DFT results

Task: estimate the PBEsol result for La2PtPd (space group #166).
Answer: volume per atom 26.1 Å^3/atom

Task: estimate the CHGNet 0.3.0 (machine-learned potential) result for UAsS (space group #139).
Answer: volume per atom 20.2 Å^3/atom
Experiment gives UAsS (P4/nmm) a volume of 20.18 Å³/atom (diffraction).

Task: estimate the r2SCAN result for tetragonal rutile SnO2.
Answer: volume per atom 12.1 Å^3/atom
In experiments on SnO2 (P42/mnm), the volume is 11.92 Å³/atom (diffraction).

Q: What does PBEsol give for α-WB (space group I41/amd)?
A: The volume per atom is 10.3 Å^3/atom.
Experiment gives it a volume of 10.27 Å³/atom (diffraction).

Task: estimate the PET-OMat-S (machine-learned potential) result for V11Co (space group Immm).
Answer: volume per atom 13.1 Å^3/atom

Q: What does r2SCAN give for Ta2RuPdSn2 (space group I-42d)?
A: The volume per atom is 19.7 Å^3/atom.

Task: estimate the SevenNet-l3i5 (machine-learned potential) result for Zn4Cd2SnO8 (space group #139).
Answer: volume per atom 12.4 Å^3/atom

Task: estimate the PET-OMat-S (machine-learned potential) result for ordered Ba0.25Sr0.75Ir (space group #6).
Answer: volume per atom 29.3 Å^3/atom

Q: What does LDA give for ordered Ba0.75Sr0.25Si2 (space group #164)?
A: The volume per atom is 23.8 Å^3/atom.

Task: estimate the r2SCAN+D3(BJ) result for Pd5Zn (space group P-62m).
Answer: volume per atom 14.4 Å^3/atom

Q: What does PBEsol give for LuFe2Si2 (space group #139)?
A: The volume per atom is 14.0 Å^3/atom.

Q: What does r2SCAN give for marcasite-type OsTe2?
A: The volume per atom is 23.2 Å^3/atom.
When OsTe2 (Pa-3) is measured, the volume is 21.81 Å³/atom (diffraction).